First-principles data

Compound	Space group	System	lab value	Functional	Remark	Result
RuIr8 intermetallic	I4/mmm	(110) surface plane, t_film = 11.5 Å	-	r2SCAN	-	γ_surf 3.1 J m⁻²
Sc2PBi	R-3m	Hf substituting for Sc, 1 in 14	-	r2SCAN	-	ΔE_sub 0.8 eV
iridium copper oxide Ir4Cu3O12	Im-3	-	-	HSE06	doubtful: the run may have ended in a false, metastable or unconverged electronic or spin state	electronic density of states near the Fermi level (within about 0.4 eV) 0.411 states/eV per atom
Hg2Zn8S2Te3Se5	C2	-	-	HSE06	doubtful: it includes the strain energy of another functional's geometry	mixing enthalpy with respect to I-4m2 HgZn4SSe4 and I-4m2 HgZn4STe4 12.86 meV atom⁻¹
gold indium antimonide Au2In3Sb	P-4m2	Ga substitutional on Au (Ga_Au), 1 of 8 replaced	-	r2SCAN	-	ΔE_sub 0.9 eV
Sc4ZrZn intermetallic	P4/mmm	(110) surface plane, t_film = 9.1 Å	-	r2SCAN	-	work function φ 3.1 eV
MnCo3Fe6Ni6 intermetallic	I4mm	-	-	r2SCAN	-	total magnetic moment per atom 1.9 μ_B/atom
Mg2Y3Au3In	Amm2	(010) surface, 19.5 Å film	-	HSE06	doubtful: it includes the strain energy of another functional's geometry	γ_surf 1.4 J m⁻²
orthorhombic CaSnO3	-	Ta substitutional on Sn (Ta_Sn), 1 of 8 replaced	undoped CaSnO3 (Pnma): band gap = 4.4 eV (powder, diffuse reflectance)	PBEsol	-	calculated largest gap near E_F 2.699 eV; calculated energy gap between occupied and unoccupied states 0.000 eV
strontium silver chromium selenide SrAgCrSe3	P21/m	neutral vacant Sr site (Va_Sr), supercell of 24 atoms	-	MVS	doubtful: the moment doesn't fit the electron count, so bands are partly filled on this k-mesh	calculated largest gap near E_F 0.306 eV; calculated energy gap between occupied and unoccupied states 0.000 eV
Co2Ni intermetallic	I41/amd	(001) surface plane, t_film = 5.2 Å	-	BEEF-vdW	-	work function φ 4.8 eV
copper nickel germanide Cu2Ni3Ge2	R-3m	neutral C interstitial (C_i), supercell of 28 atoms	-	HSE06	-	electronic density of states near the Fermi level (within about 0.4 eV) 0.276 states/eV per atom
rhombohedral perovskite KNbO3	-	-	-	r2SCAN	-	cell length a 5.680 Å; lattice constant c 6.985 Å
AgNCO	P21/m	isolated sheet, layer count 1	-	rVV10	-	heat of formation -0.2 eV per atom
manganese palladium oxide MnPdO4	-	Cl substitutional on O (Cl_O) (next to 2 Mn and 1 Pd) in a sheet, 1 of 24 replaced	-	HSE06	not the ground state; doubtful	calculated largest gap near E_F 1.551 eV
CaMg5Sn6	-	(010) film, about 14 Å thick ({110} on the underlying tetragonal axes)	-	PBEsol	-	work function φ 3.8 eV
Ag3Sn	I4/mmm	Zn substituting for Ag (site 1 of 2), 1 in 24	-	r²SCAN+SOC	doubtful: it includes the strain energy of another functional's geometry	ΔE_sub 0.3 eV
scandium bismuth sulfide ScBiS2	C2/c	-	-	PBEsol	-	electronic density of states near the Fermi level (within about 0.4 eV) 0.146 states/eV per atom
niobium titanium carbide Nb5TiC6	C2/m	-	-	r2SCAN	-	electronic density of states near the Fermi level (within about 0.4 eV) 0.336 states/eV per atom
barium zirconium nitride BaZrN2	P4/nmm	-	band gap = 1.97 eV (polycrystal, optical absorption edge)	HLE17	-	calculated band gap 1.5 eV
HfNb5C3N3	P3m1	neutral C-on-N antisite defect (C_N) (site 2 of 3), 48-site supercell, all Δμ = 0 relative to the elemental phases	-	SevenNet-0 (machine-learned potential)	-	formation energy E_f 1.1 eV
Cd5S2Te3	Imm2	-	-	PET-OMat-S+D3(BJ) (machine-learned potential)	-	K_0 45 GPa
manganese tin telluride MnSn4Te5	I4	neutral vacant Te site (Va_Te) (next to 1 Mn and 5 Sn), 30-site supercell, all Δμ = 0 relative to the elemental phases	-	r2SCAN	not the ground state; doubtful: it includes the strain energy of another functional's geometry	formation energy E_f 1.6 eV
rock-salt HfN	Fm-3m	Mg substituting for Hf, 1 in 27	-	TASK	-	electronic density of states near the Fermi level (within about 0.4 eV) 0.241 states/eV per atom
WSeTe	Pmmn	sheet, 1 layer	-	r2SCAN	-	E_vac − E_CBM 3.7 eV
TiPdZn2 intermetallic	F-43m	-	-	PET-MAD-S 1.6 (machine-learned potential)	-	minimum optical phonon frequency ω_min at the Γ point (imaginary modes negative) 133.8 cm⁻¹
lanthanum tin germanide La2SnGe2	P4/mbm	-	-	PET-MAD-S 1.6 (machine-learned potential)	-	heat of formation -0.9 eV per atom
calcium lead telluride CaPb2Te3	P-3m1	(10-10) surface plane, t_film = 11.8 Å	-	HSE06	-	VBM depth below vacuum 5.3 eV
Co4Cu intermetallic	-	(110)-oriented film, approximately 12 Å thick, {210} in cubic notation	-	LDA	-	electronic density of states near the Fermi level (within about 0.2 eV) 1.069 states/eV per atom; spin polarization near the Fermi level -68.02 %; maximum local spin moment 1.854 μ_B
titanium vanadium oxide TiVO4	Pnc2	neutral vacant O site (Va_O) (next to 1 Ti and 2 V), supercell of 24 atoms	-	vdW-DF2	-	electronic density of states near the Fermi level (within about 0.4 eV) 0.414 states/eV per atom; spin polarization near the Fermi level 88.39 %; net magnetic moment of the simulation cell (spin only) 6 μ_B; maximum local spin moment 1.371 μ_B
Ti3Pd4 intermetallic	R-3	neutral Ti-on-Pd antisite defect (Ti_Pd) (14-fold site), 28-atom supercell, Pd-rich conditions	-	WC	doubtful: it includes the strain energy of another functional's geometry	formation energy E_f 2.3 eV
Co2NiAg intermetallic	P4/mmm	Al substitutional on Ni (Al_Ni), 1 of 8 replaced	-	PET-OMat-S (machine-learned potential)	-	ΔE_sub -1.0 eV